Calculated properties

formula & space group & system & functional & remark & result & observed \\
\hline
Sc$_{3}$YO$_{6}$ & No. 148 & - & r2SCAN+D3(BJ) & - & formation enthalpy -3.81 eV per atom & - \\
ScAgSe2 & P-3m1 & - & BEEF-vdW & - & calculated E$_{gap}$ 0.88 eV & - \\
cadmium diarsenide & No. 98 & ε_[110] = -1.5%, uniaxial & HSE & - & frequency of the lowest Γ-point optical mode (negative values denote imaginary frequencies) 52.90 cm^-1 & - \\
BaCuSn$_{3}$ & No. 107 & - & GGA-PBEsol & - & density of states within about 0.4 eV of the Fermi energy 0.303 states/eV per atom & - \\
CdBeSSe & No. 31 & +0.8% isotropic strain within the (001) plane & SevenNet-0 (machine-learned potential) & - & V/N 21.6 Å^3/atom & - \\
Sc$_{2}$Pb & No. 194 & - & HSE & - & V/N 23.4 Å^3/atom & - \\
CdAgPO$_{4}$ & No. 82 & - & MACE-MPA-0 (machine-learned potential) & - & formation enthalpy -1.68 eV per atom & - \\
tungsten triselenide & No. 221 & +0.8% isotropic strain within the (001) plane & GFN1-xTB (tight binding) & without LO-TO splitting & highest phonon wavenumber at q = 0 (without LO–TO splitting) 270 cm^-1 & - \\
ordered Mg$_{0.5}$Cd$_{0.25}$Hg$_{0.25}$Te & No. 82 & - & HSE & - & calculated direct band gap 1.932 eV; hole effective mass (harmonic mean over directions) 0.303 m_e; polycrystalline shear modulus in the Voigt-Reuss-Hill approximation 14.16 GPa; aggregate Young's modulus Y (VRH) 37.82 GPa; elastic stiffness c11 49.65 GPa; elastic stiffness c12 32.40 GPa & - \\
BeZnCd$_{2}$SeTe$_{3}$ & No. 38 & - & HISS+SOC & - & hole effective mass (harmonic mean over directions) 0.249 m_e; polycrystalline shear modulus in the Voigt-Reuss-Hill approximation 23.42 GPa; aggregate Young's modulus Y (VRH) 61.11 GPa; highest Γ-point phonon frequency of the simulation cell 450.4 cm^-1; energy of mixing ΔE$_{mix}$ (reference states: Be$_{2}$Cd$_{2}$SeTe$_{3}$ and Zn$_{2}$Cd$_{2}$SeTe$_{3}$, both in space group Amm2) -9.672 meV/atom; Hill-averaged Poisson ratio 0.305 & - \\
LiYSe$_{2}$ & No. 156 & - & HSE & - & calculated E$_{gap}$ 3.00 eV & - \\
YScW10 & C2/m & - & GGA-PBEsol & - & density of states within about 0.4 eV of the Fermi energy 0.651 states/eV per atom; polycrystalline shear modulus in the Voigt-Reuss-Hill approximation 105.4 GPa; aggregate Young's modulus Y (VRH) 275.6 GPa; highest Γ-point phonon frequency of the simulation cell 296.4 cm^-1; energy of mixing ΔE$_{mix}$ (reference states: ScW$_{5}$ and YW$_{5}$, both in space group Cmmm) 3.742 meV/atom; Hill-averaged Poisson ratio 0.308 & - \\
magnesium metasilicate & No. 12 & - & rigid-ion Morse (force field) & without LO-TO splitting & highest phonon wavenumber at q = 0 (without LO–TO splitting) 924 cm^-1 & MgSiO3 (R-3): highest zone-centre phonon 802 cm⁻¹ (powder, 293 K, Raman spectroscopy) \\
Th$_{2}$N$_{2}$Se & No. 164 & ε_[1$\bar{1}$00] = +2%, uniaxial & r²SCAN & - & frequency of the lowest Γ-point optical mode (negative values denote imaginary frequencies) 96.14 cm^-1; mean clamped-ion dielectric constant 7.364; orientationally averaged refractive index in the long-wavelength limit 2.714 & - \\
MoCo & No. 123 & in the MoIr lattice & GGA-PBEsol & without LO-TO splitting & highest phonon wavenumber at q = 0 (without LO–TO splitting) 127 cm^-1 & - \\
delafossite PdCoO2 & R-3m & - & PET-OMat-S (machine-learned potential) & without LO-TO splitting & highest phonon wavenumber at q = 0 (without LO–TO splitting) 684 cm^-1 & highest zone-centre phonon 730 cm⁻¹ (delafossite, single crystal) \\
Al$_{3}$PBiSb & No. 156 & - & GGA-PBEsol & - & formation enthalpy -0.11 eV per atom & - \\
GeAl2ZrO6 & P-3m1 & - & MACE-MPA-0 (machine-learned potential) & doubtful: it relaxed to a cell whose proportions differ from the given one's by over 8% & polycrystalline shear modulus in the Voigt-Reuss-Hill approximation 62.13 GPa; aggregate Young's modulus Y (VRH) 164.9 GPa; elastic stiffness c11 211.1 GPa; elastic stiffness c12 118.8 GPa; elastic stiffness c13 131.2 GPa; elastic stiffness c33 254.3 GPa & - \\
ScZr$_{2}$Ga$_{6}$ & No. 191 & - & HSE & - & calculated E$_{gap}$ 0.00 eV & - \\
MgIn2 & Cmmm & - & SevenNet-0 (machine-learned potential) & - & frequency of the lowest Γ-point optical mode (negative values denote imaginary frequencies) 18.67 cm^-1 & - \\
ordered LiTaSe$_{0.5}$S$_{1.5}$ & No. 156 & ε_[1$\bar{1}$00] = +0.75%, uniaxial & r²SCAN & - & elastic strain energy 0.532 meV/atom; uniaxial stress (tension positive) 1.384 GPa & - \\
LiCo$_{2}$P$_{2}$ & No. 139 & - & GGA-PBEsol & - & frequency of the lowest Γ-point optical mode (negative values denote imaginary frequencies) 214.9 cm^-1 & - \\
fcc copper & - & +0.5% isotropic strain within the (110) plane & r²SCAN & - & density of states within about 0.2 eV of the Fermi energy 0.286 states/eV per atom; average v$_{F}$ 11.39 10⁵ m/s; unscreened plasma energy averaged over polarisation directions 9.241 eV; directionally averaged resistivity–mean free path product 6.592 10⁻¹⁶ Ω m²; elastic strain energy 0.548 meV/atom; average in-plane stress (tensile positive) 1.449 GPa & unstrained Cu (Fm-3m): plasma energy 8.9 eV \\
perovskite bismuth indate & No. 33 & +1.2% isotropic strain within the (001) plane & DD-r2SCANH & - & calculated direct band gap 4.789 eV & - \\
Na$_{2}$TlInBr$_{4}$ & No. 10 & ε_[100] = -3%, uniaxial & GGA-PBEsol & without LO-TO splitting & highest phonon wavenumber at q = 0 (without LO–TO splitting) 155 cm^-1 & - \\
CdHOBr & No. 186 & +1.5% isotropic strain within the (0001) plane & GGA-PBEsol & - & V/N 16.2 Å^3/atom & - \\
Mg$_{3}$Hf$_{3}$NiPd$_{5}$ & No. 35 & - & GGA-PBEsol & - & bulk modulus 108 GPa & - \\
CaMg5Se6 & C2/m & +0.5% biaxial strain in the (100) plane & r2SCAN+rVV10 & - & calculated E$_{gap}$ 2.77 eV & - \\
Ba$_{4}$AsBiO & No. 107 & - & GGA-PBEsol & - & electron effective mass 0.17 m_e & - \\
Cs2PtCl2Br2 & Pmm2 & -1% biaxial strain in the (001) plane & HSE & - & calculated direct band gap 3.369 eV; elastic strain energy 0.551 meV/atom; average in-plane stress (tensile positive) -0.219 GPa & - \\
chalcopyrite MgSiN2 & I-42d & +4.5% uniaxial strain along [110] & r²SCAN & - & frequency of the lowest Γ-point optical mode (negative values denote imaginary frequencies) 272.1 cm^-1; lattice thermal conductivity (κ$_{xx}$ + κ$_{yy}$ + κ$_{zz}$)/3 at 300 K 49.73 W/m-K; lattice thermal conductivity perpendicular to the c axis at 300 K 53.58 W/m-K; lattice thermal conductivity parallel to c (300 K) 42.03 W/m-K; directionally averaged lattice thermal conductivity at 300 K without isotope scattering 52.27 W/m-K & unstrained MgSiN2 (Pna21): thermal conductivity 21.9 W/(m K) (ceramic), thermal conductivity 23 W/(m K) (polycrystal, 300 K) \\
zinc telluride & No. 186 & under an applied pressure of 4 GPa & Stillinger-Weber (force field) & - & frequency of the lowest Γ-point optical mode (negative values denote imaginary frequencies) 31.42 cm^-1 & - \\